1. AlH3 (space group R-3c), +2% uniaxial strain along [0001], other dimensions held: PET-OMAD-S (machine-learned potential) (remark: without LO-TO splitting) highest optical phonon frequency at Γ 1918 cm⁻¹
2. monoclinic WMoSi<sub>4</sub> (space group P2): PBE theoretical energy gap 0.00 eV
3. tetragonal In<sub>3</sub>As<sub>2</sub>Sb (space group I-4m2): PBEsol B<sub>0</sub> 51 GPa
4. monoclinic MgZnZr<sub>2</sub>O<sub>6</sub> (space group Cm): rigid-ion Morse (force field) (remark: without LO-TO splitting) highest optical phonon frequency at Γ 817 cm⁻¹
5. Sr2HfSnO6 (space group I4/m), +2% uniaxial strain along [110]: r²SCAN energy relative to the unstrained structure 4.074 meV per atom, axial stress under uniaxial loading (tensile positive) 4.757 GPa
6. trigonal WMoN<sub>2</sub> (space group P-3m1), keeping the TaMoN<sub>2</sub> lattice: PBE+SOC electronic density of states near the Fermi level (within about 0.2 eV) 0.472 states/eV per atom
7. monoclinic Ge<sub>2</sub>OF<sub>5</sub> (space group C2/m): SevenNet-0 (machine-learned potential) formation energy -2.14 eV atom⁻¹
8. rhombohedral BaTiO<sub>3</sub>, +3% (0001) biaxial strain: PBE energy relative to the unstrained structure 18.05 meV per atom, average in-plane stress (σ<sub>xx</sub> + σ<sub>yy</sub>)/2 (tensile > 0) 6.838 GPa
9. hexagonal Ni<sub>6</sub>GaSi<sub>2</sub> (space group P-62m): PET-OMat-S (machine-learned potential) cell volume per atom 11.3 Å3/atom
10. trigonal PbSiGe<sub>2</sub> (space group P3m1): PBE cell volume per atom 27.1 Å3/atom
11. hexagonal SnSiO<sub>4</sub> (space group P6<sub>3</sub>): PBE m<sub>h</sub>* (harmonic average over directions) 3.024 m_0
12. cubic Ni (space group Fm-3m): SevenNet-l3i5 (machine-learned potential) cell volume per atom 10.8 Å3/atom [experiment: volume = 10.94 Å³/atom (diffraction)]
13. orthorhombic InCl (space group Cmcm), uniaxially strained by -2.4% along [010]: PBEsol (remark: without LO-TO splitting) highest optical phonon frequency at Γ 139 cm⁻¹
14. trigonal InAlN<sub>2</sub> (space group P3m1): PBEsol CBM effective mass 0.15 m_0
15. rhombohedral ScY<sub>2</sub>InO<sub>6</sub> (space group R3): MACE-MPA-0 (machine-learned potential) Hill-averaged shear modulus G<sub>H</sub> 62.76 GPa, isotropic Young's modulus in the Voigt–Reuss–Hill (VRH) scheme 164.4 GPa, elastic tensor component C<sub>11</sub> 256.9 GPa, elastic tensor component C<sub>12</sub> 132.7 GPa, elastic tensor component C<sub>13</sub> 90.03 GPa, elastic tensor component C<sub>33</sub> 186.2 GPa
16. tetragonal TcO<sub>2</sub> (space group I4<sub>1</sub>/amd): PBEsol crystallographic density D<sub>x</sub> 5.931 g/cm3, mean distance to the closest neighbouring atom 1.969 angstrom, lattice parameter a 3.786 angstrom, c-axis lattice parameter 10.15 angstrom, minimum Tc–neighbor distance d<sub>min</sub> 1.969 angstrom [experiment: TcO2 (P21/c): density = 6.9 g/cm³]